[BLYP] Sr in Fm-3m (remark: doubtful: the pseudopotential, basis or grid may have caused an error): cell volume per atom = 51 A^3/atom; vs measured: volume = 56.32 Å³/atom (diffraction)
[PET-OMAD-S (machine-learned potential)] In4PN2Sb in Pm: cell volume per atom = 21 A^3/atom
[r²SCAN+D3(BJ)-ATM] YSbV2O8 in I-4m2: cell volume per atom = 13 A^3/atom
[PET-OMat-S (machine-learned potential)] NiRu2Hf3 in P4/mmm: cell volume per atom = 17 A^3/atom
[HSE06+D3(BJ)] GaInSe2I2 in P1: cell volume per atom = 31 A^3/atom
[r2SCAN] In3Se in R-3m: cell volume per atom = 27 A^3/atom
[r²SCAN-L] Sc2TeSe in R3m: cell volume per atom = 23 A^3/atom
[PBEsol] Pd5Ge7 in I4mm: cell volume per atom = 17 A^3/atom
[r2SCAN] Cs2CoS2F in P-3m1: cell volume per atom = 22 A^3/atom
[PET-OMat-S (machine-learned potential)] LaIn2BiTe3S in Pm: cell volume per atom = 35 A^3/atom
[PBEsol] InNaRb2F6 in I4/m: cell volume per atom = 16 A^3/atom
[LDA] KTlInTaSe4 in I222: cell volume per atom = 29 A^3/atom
[LDA] NbHf in Cmmm: cell volume per atom = 19 A^3/atom
[r2SCAN] Ra3SrCa2Se3Te3 in Cm: cell volume per atom = 37 A^3/atom
[mBEEF] CaSr3O4 in Pm-3m, +1% uniaxial strain along [001]: cell volume per atom = 17 A^3/atom
[PBEsol] GaIn2Y3La3Ge3 in C2: cell volume per atom = 26 A^3/atom
[HSE06] CaF2-type cobalt disilicide, -1% biaxial strain in the (001) plane: cell volume per atom = 12 A^3/atom; vs measured: unstrained CoSi2 (Fm-3m): volume = 12.87 Å³/atom (diffraction)
[r²SCAN+rVV10] CdBeSSe in Pmm2: cell volume per atom = 21 A^3/atom
[PET-OMAD-S (machine-learned potential)] ZnHgCd2S4 in Amm2: cell volume per atom = 23 A^3/atom
[r2SCAN] hafnium indium carbide MAX phase: cell volume per atom = 18 A^3/atom
[r2SCAN] Sn2HfSiO8 in I-4m2: cell volume per atom = 12 A^3/atom
[HSE06] Ti2ScB4 in Immm: cell volume per atom = 10 A^3/atom
[r²SCAN+rVV10] NiCuV in P-6m2: cell volume per atom = 12 A^3/atom
[HSE06] Sr2PtPd3 in R-3m, -1.6% biaxial strain in the (10-10) plane: cell volume per atom = 20 A^3/atom
[r2SCAN] AuAg2Na3F6 in C2/m, -0.8% biaxial strain in the (001) plane: cell volume per atom = 15 A^3/atom
[MACE-MPA-0 (machine-learned potential)] LuBa2PO6 in Fm-3m: cell volume per atom = 13 A^3/atom
[MACE-MPA-0 (machine-learned potential)] SrMg2Cu2 in I4/mmm: cell volume per atom = 23 A^3/atom
[HSE06] HfBi2SrO6 in R3: cell volume per atom = 16 A^3/atom
[PET-MAD-S 1.6 (machine-learned potential)] BiPbK2Sb in Ima2: cell volume per atom = 44 A^3/atom
[SCAN] chalcopyrite zinc germanium phosphide in I-42d, -0.5% biaxial strain in the (001) plane: cell volume per atom = 20 A^3/atom; vs measured: unstrained ZnGeP2 (I-42d): volume = 20.05 Å³/atom (diffraction)
[SG4] Rb3TeH in Pm-3m: cell volume per atom = 34 A^3/atom
[PBEsol] hexagonal CoMnGe in P63/mmc, -1.5% uniaxial strain along [11-20]: cell volume per atom = 12 A^3/atom